Simulation summary

GGA-PBEsol predicts that β-BiTaO4 (temperature: 300) has a lattice thermal conductivity along the most conductive direction at room temperature from the Boltzmann transport equation with PBEsol of 2.62 W/(m·K), an average lattice thermal conductivity of the isotopically pure crystal at room temperature (BTE, PBEsol) of 2.20 W/(m·K), a four-phonon scattering fraction for heat-carrying phonons at room temperature (BTE, PBEsol) of 10 % and a PBEsol BTE phonon MFP at 50% thermal conductivity accumulation at room temperature of 11.6 nm.
r2SCAN meta-GGA predicts that K2(IO3)(NO3) (space group R3, No. 146) has a total magnetic moment per atom of 0.00 μB per atom.
r2SCAN+rVV10 gives BaPb2P2 (space group P-3m1) an E_form of -0.62 eV/atom.
PBEsol, quasi-harmonic to first order gives YPt4Ge12 (space group Im-3, No. 204) a PBEsol coefficient of linear thermal expansion (CLTE) at room temperature, averaged over the three axes of 12.4 ×10⁻⁶ K⁻¹, an average linear thermal expansion coefficient from 300 to 1000 K calculated with PBEsol of 12.9 ×10⁻⁶ K⁻¹, a mode-averaged Grüneisen parameter at room temperature calculated with the PBEsol functional of 2.05 and an isochoric thermal pressure coefficient at room temperature calculated with the PBEsol functional of 4.38 MPa/K.
r2SCAN meta-GGA gives Pt2CuIn (space group I4/mmm, No. 139) a r2SCAN square-wire resistivity ρ (w = 8 nm, T = 300 K) of 12.4 μΩ cm.
HSE06 hybrid DFT predicts that ZnAl2GeO6 (space group R3, No. 146) has a theoretical band gap of 5.65 eV.
r2SCAN+D4 gives As2S3 (space group C2, No. 5) an E_form of -0.16 eV/atom. In experiments on As2S3 (amorphous), the formation enthalpy is -66.9 kJ/mol (298.15 K).
r2SCAN meta-GGA predicts that Sc2PdAu (space group Fm-3m, No. 225) has a total magnetic moment per atom of 0.00 μB per atom.
r2SCAN+rVV10 predicts that CrSnO2F (space group P4mm, No. 99) has a conduction-band density of states effective mass of 6.52 m0, a minimum directional electron effective mass of 0.67 m0, an electron effective mass in the heaviest direction of 13.42 m0, an energy separation to the next conduction band at the CBM of 0.86 eV, a hole DOS mass of 4.82 m0 and a hole effective mass in the lightest direction of 0.55 m0.
r2SCAN meta-GGA gives Li3C (space group R-3m, No. 166) a cell volume per atom of 11.8 Å³/atom.
HSE06 hybrid DFT predicts that BaH2 (space group Pnma, No. 62) has a theoretical band gap of 3.79 eV.
r2SCAN+rVV10 gives ScBi (space group P63/mmc) an E_form of -0.86 eV/atom.
r2SCAN+rVV10 predicts that CaMn2Bi2 (space group P-3m1) has a cell volume per atom of 27.7 Å³/atom.
r2SCAN+rVV10 predicts that zinc-blende CuCl (space group F-43m, No. 216) has a total magnetic moment per atom of 0.00 μB per atom.
BEEF-vdW gives YAl2Si2 (space group P-3m1) (compare: mixture) an E_f (BEEF-vdW) of -0.362 eV/atom, a standard deviation σ_BEEF of the formation energy E_f of 0.111 eV/atom, an ensemble error estimate for the energy with respect to the mixture of competing phases of 86 meV per atom and a fraction of the ensemble in which it is lower in energy than the mixture of competing phases of 41 %.
r2SCAN meta-GGA predicts that MnInGaO4 (space group R3m, No. 160) has a total magnetic moment per atom of 0.00 μB per atom.
GGA-PBEsol gives B11 TiCu a 300 K nanowire resistivity for a square cross section 8 nm on a side of 25.8 μΩ cm.
r2SCAN meta-GGA predicts that Pd6Sb2As (space group P-62m, No. 189) has a mass density of 10.37 g/cc, a decomposition energy (negative if stable) of 46 meV per atom, a cohesive energy of the solid of 4.00 eV/atom and a DOS at EF of 0.57 per eV per atom.
linear response in PBEsol gives NaSrHg2Sn2 (space group P-6m2, No. 187) a λ of 0.89.
r2SCAN meta-GGA predicts that skutterudite CoAs3 (space group Im-3) has a cell volume per atom of 17.2 Å³/atom. As measured, CoAs3 (Im-3) has a volume of 17.26 Å³/atom (diffraction).
GGA-PBEsol predicts that SrPt3P (space group I4mm) has an E_form of -0.82 eV/atom.
r2SCAN meta-GGA gives CaCuGe (space group P-6m2) a cell volume per atom of 19.9 Å³/atom. When CaCuGe (Pna21) is measured, the volume is 19.46 Å³/atom (diffraction).
r2SCAN+rVV10 predicts that SnP2N4 (space group Cm, No. 8) has a total magnetic moment per atom of 0.00 μB per atom.
a learned potential, quasi-harmonic to first order, on a structure that the potential relaxed and DFT didn't gives NiPd2Zn4Ga (space group I4/mcm, No. 140) an average linear thermal expansion coefficient at room temperature (machine-learning potential) of 15.1 ×10⁻⁶ K⁻¹, an average Grüneisen parameter at room temperature from a machine-learning potential of 2.01, a thermal pressure coefficient at room temperature from a machine-learning potential of 5.64 MPa/K, a lattice thermal expansion coefficient (1/a)(da/dT) at room temperature with an ML potential of 10.9 ×10⁻⁶ K⁻¹, a linear thermal expansion coefficient along the b axis at room temperature from a machine-learned potential of 10.9 ×10⁻⁶ K⁻¹ and an axial thermal expansivity (1/c)(dc/dT) at room temperature from an ML potential of 23.4 ×10⁻⁶ K⁻¹.